Calculations on IrRh3In4 (space group Im-3m) with DFT-PBEsol yield a volume of 16.3 Å³/atom.

With HSE06+BSE, we obtain for r-BN (space group R3m) (at 3 GPa) a binding energy of the lowest direct exciton of 0.756 eV, an energy of the lowest bright exciton of 5.294 eV and a refractive index at 589 nm with excitons of 2.235. In the lab, BN (cubic, F-43m) at ambient pressure shows a refractive index of 2.12. In the lab, BN (hexagonal, P63/mmc) at ambient pressure shows an exciton binding energy of 150 meV (approximate).

With AM05, we obtain for Ca2TiO4 (space group Pbam) an electron effective mass of 1.90 m_e.

Calculations on Ru3CuAl2 (space group P4/mmm) with DFT-PBEsol yield a formation energy of -0.24 eV/atom.

Calculations on Y6ZnHg3In2 (space group I4mm) with PET-OMat-S (machine-learned potential) yield a shear modulus (Hill average) of 23.74 GPa, a Young's modulus (Hill average) of 62.88 GPa, a highest zone-centre vibration of the computed cell of 170.6 cm⁻¹, an energy of mixing from Y3Zn2In and Y3Hg2In in the P4/mmm structure of 6.782 meV/atom, a Poisson's ratio (Hill average) of 0.324 and a longitudinal speed of sound in a polycrystal of 3.443 km/s.

Calculations on Ag2In2S3Se (space group C2) with PET-MAD-S 1.6 (machine-learned potential) yield a formation energy of -0.57 eV/atom.

With DFT-PBEsol, we obtain for LuZr3 (space group Pmm2) (remark: doubtful: the average over energy may be far from the value at the Fermi level itself, and can even change the other way) a density of states within about 0.2 eV of the Fermi level of 0.918 states/eV per atom and a mean Fermi velocity of 2.649 10⁵ m/s.

With DFT-r2SCAN, we obtain for B5P2AsSb2 (space group C2) a static dielectric constant of 10.5.

Calculations on CrB-type scandium monosilicide (uniaxially strained by -3% along [010]) with DFT-r2SCAN yield a volume of 17.7 Å³/atom.

Calculations on MnNiO2 (space group Cmmm) (P = 4 GPa) with DFT (LDA) yield a magnetic moment of 1.06 μB/atom.

With Stillinger-Weber (force field), we obtain for Hg3SSe2 (space group P3m1) (P = 4 GPa) a volume of 25.4 Å³/atom.

With PET-OMat-S (machine-learned potential), we obtain for Ag2ZrSeTe2 (space group Cmc2_1) a volume of 26.4 Å³/atom.

With DFT-r2SCAN, we obtain for CaMgAsO4F (space group C2/c) (at 4 GPa) a lowest optical phonon at the zone centre (negative if imaginary) of 54.27 cm⁻¹, a mean electronic relative permittivity of 2.845 and a long-wavelength refractive index (mean over directions) of 1.687. Experimentally, CaMgAsO4F (tilasite, C2/c) at ambient pressure has a refractive index of 1.66 (single crystal, at 589 nm, single listed index).

With PET-OMAD-S (machine-learned potential), we obtain for In7Pb2 (space group P-31m) a volume of 26.7 Å³/atom.

Calculations on ordered ScTe0.5Se1.5 (space group P1) with PET-OMat-S (machine-learned potential) yield a transverse speed of sound in a polycrystal of 2.109 km/s and an elastic Debye temperature of 233.6 K.

Calculations on RbCdInI6 (space group P312) with DFT-PBEsol yield an elastic Debye temperature of 88.82 K.

With r2SCAN+rVV10, we obtain for SrCaMn4Ge4 (space group Cmmm) a volume of 19.9 Å³/atom.

Calculations on VTa4TiC6 (space group P-3m1) with DFT-HSE06 yield a volume of 10.5 Å³/atom.

With DFT-r2SCAN, we obtain for tetragonal rutile tin dioxide (uniaxially strained by +0.8% along [110]) a calculated band gap of 1.72 eV. When SnO2 (P42/mnm) is measured, the band gap is 3.6 eV (n-type).

Calculations on LuSi2NbO8 (space group I-4m2) with PET-OMAD-S (machine-learned potential) yield an elastic constant C44 of 83.60 GPa, a Poisson's ratio (Hill average) of 0.308, a longitudinal speed of sound in a polycrystal of 7.603 km/s, a transverse speed of sound in a polycrystal of 4.008 km/s and an elastic Debye temperature of 602.4 K.

Calculations on Y2Ir2In (space group Immm) (+3% biaxial strain in the (100) plane, other dimensions held) with DFT-PBEsol yield a density of states within about 0.2 eV of the Fermi level of 0.716 states/eV per atom, an energy relative to the unstrained cell of 29.11 meV/atom and a mean in-plane stress, positive in tension of 6.801 GPa.

With DFT-PBEsol, we obtain for Ti3Cu2 (space group I4/mmm) (at 4 GPa) a lowest optical phonon at the zone centre (negative if imaginary) of 159.2 cm⁻¹.

Calculations on RbKCa2P2 (space group P4mm) with evGW0@PBEsol yield a calculated smallest direct gap of 2.764 eV.

With SCAN+rVV10, we obtain for Rb2CdGeS4 (space group I-4) a formation energy of -1.03 eV/atom.

Calculations on Mg2Al2O5 (space group Ima2) with DD-r2SCANH yield a calculated smallest direct gap of 7.012 eV.

With rev-vdW-DF2, we obtain for WSTe (space group R3m) (P = 1 GPa) a lattice constant a of 3.341 Å, a lattice constant c of 19.51 Å, a density of 9.072 g/cm³, a mean distance to the nearest neighbour of 2.531 Å, a shortest distance from S to its first shell of neighbours of 2.435 Å and a longest distance from S to its first shell of neighbours of 2.435 Å.

Calculations on potassium gallium hydride (space group F-43m) with DFT-r2SCAN yield a volume of 16.2 Å³/atom. In the lab, KGaH4 (Pnma) shows a volume of 15.26 Å³/atom (diffraction).

With PET-OMat-S (machine-learned potential), we obtain for L12 MnNi3 (space group Pm-3m) (+1% uniaxial strain along [001]) an energy relative to the unstrained cell of 0.486 meV/atom and a uniaxial stress, positive in tension of 1.433 GPa.

With rSCAN, we obtain for YScZnAg (space group F-43m) a density of states within about 0.2 eV of the Fermi level of 0.737 states/eV per atom and a mean Fermi velocity of 4.323 10⁵ m/s.

With DFT-PBEsol, we obtain for ordered ZnS0.5Se0.5 (space group I-42d) a volume of 20.7 Å³/atom.

With SCAN, we obtain for Si7C (space group Pmm2) (+2.4% uniaxial strain along [010]) an energy relative to the unstrained cell of 6.256 meV/atom and a uniaxial stress, positive in tension of 4.720 GPa.

Calculations on ScAgCd2 (space group Fm-3m) (+1.6% biaxial strain in the (111) plane, other dimensions held) with DFT-r2SCAN yield a density of states within about 0.2 eV of the Fermi level of 0.445 states/eV per atom, a mean Fermi velocity of 5.812 10⁵ m/s, an energy relative to the unstrained cell of 5.827 meV/atom and a mean in-plane stress, positive in tension of 2.865 GPa.